| compound | symmetry | case | theory | remark | ΔHf [eV per atom] | experiment |
|---|---|---|---|---|---|---|
| ε-Cu₃Sn | Pmmn | - | DFT-r2SCAN | - | 0.03 | formation enthalpy = -32.8 kJ/mol (orthorhombic Cu3Ti type) |
| La2Zr2O7 | Fd-3m | - | LAK | doubtful: it includes the strain energy of another functional's geometry | -3.91 | formation enthalpy = -4102 kJ/mol (powder, 298 K, high-temperature oxide melt drop solution calorimetry) |
| KInSe₂ | I4̄2d | - | MACE-MPA-0 (machine-learned potential) | - | -0.90 | - |
| WMoS₃Se | Cm | - | PET-MAD-S 1.6 (machine-learned potential) | doubtful: it includes the strain energy of another functional's geometry | -0.88 | - |
| GeSi₃ | Imm2 | - | revPBE | - | 0.03 | - |
| SnGeSe₂ | Pmc2₁ | - | DFT (LDA) | - | -0.28 | - |
| 3R-WS₂ | R3m | two-dimensional crystal, 1 layer | vdW-DF-cx | doubtful: it includes the strain energy of another functional's geometry | -0.98 | - |
| Ge₂SnSiO₈ | P1 | - | DFT-PBEsol | - | -1.86 | - |
| α-SnO | P4/nmm | - | SevenNet-l3i5 (machine-learned potential) | doubtful: it includes the strain energy of another functional's geometry | -1.27 | formation enthalpy = -285.8 kJ/mol (romarchite) |
| GeSb₂STe₃ | R3m | - | rev-vdW-DF2 | - | -0.14 | - |
| Cd₈Zn₄Se₅S₃Te₄ | P1 | - | DFT-PBEsol | - | -0.52 | - |
| Ge₂AsP | Cm | two-dimensional crystal, 1 layer | PBE+D3(BJ) | - | 0.08 | - |
| GeSi₉ | R3m | - | DFT-PBEsol | - | 0.01 | - |
| Au₄Pb₂As₂PSb | Cm | - | TPSS | doubtful: it includes the strain energy of another functional's geometry | 0.12 | - |
| sudburyite (PdSb) | P63/mmc | - | SevenNet-0 (machine-learned potential) | - | -0.45 | - |
| Y3LuO6 | Cm | - | DFT-r2SCAN | - | -3.82 | - |
| Tl₂ZnI₄ | P2₁ | - | PW91 | doubtful: it includes the strain energy of another functional's geometry | -0.78 | - |
| MgZnSe₂ | P3m1 | - | PET-MAD-S 1.6 (machine-learned potential) | - | -1.15 | - |
| Mo₂WSe₃Te₃ | Cm | - | r2SCAN+D3(BJ) | - | -0.44 | - |
| alpha-HfNCl | - | - | optB88-vdW | - | -2.19 | - |
| SiGe₅C₆ | P31m | - | DFT (LDA) | - | 0.28 | - |
| Cd₄HgTe₅ | Imm2 | - | DFT-PBE | doubtful: it includes the strain energy of another functional's geometry | -0.38 | - |
| PtAgIrAu₃ | P4mm | - | PET-MAD-S 1.6 (machine-learned potential) | - | 0.12 | - |
| BiAsSeTe₂ | R3m | - | DFT-r2SCAN | doubtful: it includes the strain energy of another functional's geometry | -0.14 | - |
| CdMgS₂ | P3m1 | - | DFT-PBEsol | - | -1.02 | - |
| SnGeSSe | Pmc2₁ | - | DFT (LDA) | - | -0.34 | - |
| In₂GaAs₃ | Imm2 | - | DFT (LDA) | - | -0.24 | - |
| Sr₂PdPt₃ | R3̄m | - | PET-OMat-S (machine-learned potential) | - | -0.81 | - |
| SrCa₃Zn₂W₂O₁₂ | P1 | - | RPBE | doubtful: it includes the strain energy of another functional's geometry | -2.21 | - |
| Ge₂BiSb₃Se₈ | Cm | - | DFT-r2SCAN | doubtful: it includes the strain energy of another functional's geometry | -0.19 | - |
| ScVC2 | R-3m | - | PET-MAD-S 1.6 (machine-learned potential) | - | -0.64 | - |
| D019 Ni₃Sn | - | - | RPBE | doubtful: it includes the strain energy of another functional's geometry | -0.13 | formation enthalpy = -0.267 eV/atom (MgCd3 type, 298 K) |